Experiment gives In2Si2O7 (C2/m) a volume of 11.89 Å³/atom (300 K, diffraction).
Task: estimate the r²SCAN result for In2Si2O7 [P21/c].
Answer: volume 11.9 Å³/atom

Q: What does r2SCAN+rVV10 give for tetragonal AgCu2TaTe4 [I-42m] (spin-restricted)?
A: The density is 6.85 g/cm³ and the cohesive energy is 3.80 eV/atom.